Calculated properties

Within PBE, bcc iron (Im-3m, cubic) is found to have a volume per atom of 11.3 Å^3/atom. As measured, it has a volume of 11.78 Å³/atom (298 K, diffraction). Within PBE, α-quartz silicon dioxide (P3121, trigonal) is found to have a volume per atom of 13.4 Å^3/atom. Experimentally, SiO2 (P3121) has a volume of 12.62 Å³/atom (diffraction).